DFT results

Compound  Symmetry  Functional  Cell volume per atom [A^3/atom]  experimental value
TaS2  No. 166  rev-vdW-DF2  19.2  TaS2 (Fmm2): volume 35.06 Å³/atom (diffraction)
Sb2SeTe2  No. 160  r2SCAN+D3(BJ)  30.6  Sb2SeTe2 (R-3m): volume 30.32 Å³/atom (302 K, diffraction)